DFT results

compound & space group & system & experiment & method & remark & result \\
\hline
Ta$_2$N & P$\bar{3}$1m, No. 162 & -2.4% uniaxial strain parallel to [1$\bar{1}$00] & - & GGA-PBEsol & - & density of states within about 0.2 eV of the Fermi level 0.353 states/eV per atom; uniaxial stress, positive in tension -8.630 GPa \\
UGe$_2$ & Cmmm, No. 65 & +1.5% equibiaxial strain in (100) & unstrained UGe2 (Cmmm): saturation moment per atom 0.467 μB & SOGGA11 & - & magnetic moment 0.51 μB per atom \\
Zr$_2$PtNi$_3$Si$_4$ & P$\bar{4}$m2, No. 115 & - & - & r²SCAN & - & elastic constant C33 284.9 GPa; elastic constant C44 93.00 GPa; Poisson's ratio (Hill average) 0.321; longitudinal speed of sound in a polycrystal 6.113 km/s; transverse speed of sound in a polycrystal 3.137 km/s; elastic Debye temperature 432.9 K \\
Ca$_2$Sc$_3$S$_6$ & C2/m, No. 12 & - & - & r²SCAN & - & density of states within about 0.4 eV of the Fermi level 0.314 states/eV per atom; shear modulus (Hill average) 45.98 GPa; Young's modulus (Hill average) 112.2 GPa; Poisson's ratio (Hill average) 0.220; longitudinal speed of sound in a polycrystal 6.688 km/s; transverse speed of sound in a polycrystal 4.005 km/s \\
V$_5$Pd & C2/m, No. 12 & - & - & PET-OMAD-S (machine-learned potential) & - & bulk modulus 188 GPa \\
LaLu$_2$TaO$_7$ & Cmcm, No. 63 & +1.5% equibiaxial strain in (001) & - & GGA-PBEsol & - & volume 13.4 Å³ per atom \\
Mg$_2$Y$_2$Rh$_4$SnSi$_3$ & C2/m, No. 12 & - & - & HSE & doubtful: it includes the strain energy of another functional's geometry & formation energy -0.95 eV per atom \\
LiCo2IO6 & R3 & -0.75% biaxial strain in the (10-10) plane & - & HSE & - & computed smallest direct gap 2.419 eV; energy relative to the unstrained cell 0.807 meV/atom; mean in-plane stress, positive in tension -1.982 GPa \\
gamma-Ti$_3$O$_5$ & - & +3% [010]/[100] shear strain & - & GFN1-xTB (tight binding) & - & energy relative to the unstrained cell 1.587 meV/atom; shear stress 1.826 GPa \\
In2AlN2Sb & P3m1 & - & - & sX-LDA & - & computed band gap 0.00 eV \\
TiMo$_5$Al$_2$ & P$\bar{4}$m2, No. 115 & - & - & EAM (force field) & - & bulk modulus 189 GPa \\
Nb$_4$LiAlC$_2$ & P$\bar{6}$m2, No. 187 & cell parameters taken from Nb$_4$ZnAlC$_2$ & - & r²SCAN & - & density of states within about 0.2 eV of the Fermi level 0.563 states/eV per atom \\
Ag$_2$ZnSiS$_4$ & Pc, No. 7 & - & optical gap 3.28 eV & HSE & - & computed band gap 2.97 eV \\
Ga$_2$AlN$_2$P & P6$_3$mc, No. 186 & - & - & HSEsol & - & computed band gap 0.00 eV \\
Co$_4$As$_4$Te$_3$Se & R3, No. 146 & - & - & GGA-PBEsol & doubtful: two programs disagree under PBEsol & electron effective mass 0.52 electron masses \\
Cs2NaMnH6 & P-3m1 & -1.5% biaxial strain in the (0001) plane & - & B1WC & - & largest spin moment on one atom 2.110 μB \\
YWAs$_3$ & P2$_1$/m, No. 11 & - & - & GGA-PBEsol & - & lowest optical phonon at the zone centre (negative if imaginary) 34.27 cm⁻¹ \\
CaCdNb4O12 & C2/m & -1.5% uniaxial strain along [010] & - & HSE & - & computed band gap 4.86 eV \\
SrPdFeP2 & F222 & - & - & GGA-PBEsol & - & density of states within about 0.4 eV of the Fermi level 0.562 states/eV per atom; largest spin moment on one atom 1.856 μB \\
MgLa$_2$Te$_4$ & R$\bar{3}$m, No. 166 & - & - & LDA & - & hole mass (harmonic mean over directions) 0.795 m_e \\
Zr$_6$GeSb$_2$ & P$\bar{6}$2m, No. 189 & P$\bar{6}$2m site ordering, fraction of unlike pairs = 50% & - & LDA & - & density of states within about 0.4 eV of the Fermi level 0.640 states/eV per atom \\
TiCoNi2Al4 & P4/mmm & - & - & r²SCAN & - & volume 12.7 Å³ per atom \\
tetragonal scheelite BiVO$_4$ & I4$_1$/a, No. 88 & - & BiVO4 (Pbcn): volume 13.46 Å³/atom (diffraction) & HSE & - & volume 12.7 Å³ per atom \\
Ta$_2$In & I4/mmm, No. 139 & - & - & r²SCAN & - & density 13.80 g/cm³; mean distance to the nearest neighbour 2.865 Å; lattice constant a 3.494 Å; lattice constant c 9.401 Å; mean distance from the In site to its 10 nearest neighbours 2.997 Å \\
Ni$_3$Pt$_4$Cu & P4/mmm, No. 123 & at 10 GPa & - & PBEsol+DMFT & - & largest lasting moment of a d shell in the paramagnet 0.309 μB; largest instantaneous moment of a d shell 1.056 μB; mass enhancement of the quasiparticles 1.478 \\
MgCdZn$_2$S$_4$ & I$\bar{4}$2m, No. 121 & - & - & SCAN+rVV10 & - & electron effective mass 0.21 electron masses \\
4H(b)-TaSe$_2$ & - & -0.8% uniaxial strain parallel to [11$\bar{2}$0] & unstrained TaSe2 (2H, P63/mmc): density 8.66 g/cm³; unstrained TaSe2 (4Hb, P63/mmc): a = 3.46, c = 25.188 Å & r2SCAN+D3(BJ) & - & lattice constant c 25.25 Å; density 8.605 g/cm³; mean distance to the nearest neighbour 2.588 Å; shortest distance from Se to its first shell of neighbours 2.585 Å; longest distance from Se to its first shell of neighbours 2.598 Å; mean transverse strain 0.158 % \\
NaCuPS$_4$ & I$\bar{4}$, No. 82 & cell parameters taken from AgCuPS$_4$ & - & mBEEF & doubtful: a control may not isolate what it is meant to, or may not be quite as described & density of states within about 0.2 eV of the Fermi level 0.924 states/eV per atom \\
α-Ga2O3 & R-3c & +2.4% biaxial strain in the (10-10) plane & unstrained Ga2O3 (corundum, R-3c): smallest direct gap 5.32 eV & B3PW91 & - & computed smallest direct gap 4.620 eV \\
Au$_2$LiSb & P4/mmm, No. 123 & - & - & HSE & - & computed band gap 0.00 eV \\
Pd$_7$AlGe$_2$ & I4/mmm, No. 139 & - & - & PET-OMat-S (machine-learned potential) & - & volume 16.0 Å³ per atom \\
PbCuO$_2$ & Cmmm, No. 65 & - & - & PBEsol+DMFT & - & largest lasting moment of a d shell in the paramagnet 0.766 μB; largest instantaneous moment of a d shell 0.914 μB \\